Calculated properties

| Compound | Symmetry | Case | Functional | Calculated max. energy gap near EF [eV] | Calculated energy of the lowest unoccupied state relative to the highest occupied state [eV] | measured |
|---|---|---|---|---|---|---|
| Hf₂N₂S | Immm | - | PBE0@PBE | 3.944 | 3.944 | - |
| zinc-blende aluminum phosphide | - | - | DFT-HSE06 | 2.350 | 2.350 | band gap = 2.45 eV (zincblende, 298 K, indirect) |
| Al6P5As | Pmm2 | neutral H interstitial, 24-atom cell | DFT (LDA) | 0.871 | 0.000 | - |
| ZrTi₃O₈ | Pm | - | DFT-PBEsol | 2.955 | 2.955 | - |
| CuGaSeTe | I2₁2₁2₁ | bromine atom occupying a selenium lattice site (Br(Se)), 1 in 8 | DFT-r2SCAN | 0.436 | 0.000 | CuGaSeTe (I-42d): band gap = 1.5 eV (film, optical transmittance and reflectance) |
| KCrS2 | R-3m | - | DFT-r2SCAN | 1.758 | 1.758 | - |
| TiGeO4 | Pnc2 | - | DFT-HSE06 | 4.016 | 4.016 | - |
| GaAlAs₂ | Cm | - | DFT-PBEsol | 0.842 | 0.842 | - |
| Mg₃ZnO₄ | Cmmm | neutral antisite zinc on the magnesium sublattice (Zn(Mg)) (site 2 of 2), 32-atom cell | r2SCAN+D4 | 4.017 | 4.017 | - |
| tetragonal strontium carbide | I4/mmm | neutral hydrogen interstitial (Hᵢ), 24-atom cell | DFT-PBE | 1.609 | 0.000 | - |
| Mg₂AsCl | P3m1 | under -1.2% of biaxial strain in the (0001) plane (on the ordered crystal's own axes) | DFT-r2SCAN | 1.696 | 1.696 | - |
| HfZr₃O₈ | Pmm2 | fluorine atom occupying an oxygen lattice site (F(O)) (site 1 of 6), 3.12% F | DFT-r2SCAN | 4.691 | 0.000 | - |
| rutile-type calcium bromide | P4₂/mnm | neutral bromine vacancy (V(Br)), 24-atom cell | DFT-PBE | 3.237 | 0.000 | - |
| In₃GaTe₂Se₂ | P3m1 | aluminum atom occupying an indium lattice site (Al(In)) (next to 1 In and 3 Se), 1 in 12 | HSE06@PBE | 0.806 | 0.806 | - |
| Mg₂CdZnS₂O₂ | Pm | - | HSE06@PBE | 2.433 | 2.433 | - |
| Cs2Nb2I3Br3 | Amm2 | - | r2SCAN0 | 2.407 | 2.407 | - |